First-principles data

formula	space group	system	method	result	observed
SiSn	Fmmm, No. 69	under biaxial strain of -3.6% in the (010) plane	PBEsol	longest distance from Sn to its first shell of neighbours 2.731 Å; strain normal to the (010) plane 3.594 %	-
NbTi3O8	C2/m, No. 12	under biaxial strain of +2.4% in the (100) plane	r2SCAN	longest distance from Nb to its first shell of neighbours 2.011 Å; strain normal to the (100) plane -2.968 %	-
beta-gallium monoselenide	P63/mmc, No. 194	-	PBE+D3(BJ)	bulk modulus 32 GPa	GaSe (P-6m2): bulk modulus 34 GPa (give or take 2, by compression)
HfZrSnS6	P3m1, No. 156	-	PBE+D3(BJ)	formation energy -1.3 eV/atom	-
Ge2N2O	Cmc21, No. 36	-1.5% axial strain in the [001] direction	MACE-MPA-0 (machine-learned potential)	volume 14 Å³/atom	unstrained Ge2N2O (Cmc21): volume 13.68 Å³/atom (diffraction)
InGaP2	Pmn21	-	PBEsol	theoretical band gap 1.0 eV	Ga0.5In0.5P (alloy, F-43m): band gap 1.9 eV (298 K, direct, random alloy (disordered Ga/In))
Li5SbO5	C2/m, No. 12	-	LDA	hole mass (harmonic mean over directions) 1.429 m_e	-
Pb2SSe	R-3m, No. 166	under biaxial strain of +1.5% in the (0001) plane	PBE	lowest optical phonon at the zone centre (negative if imaginary) 16.33 cm⁻¹	-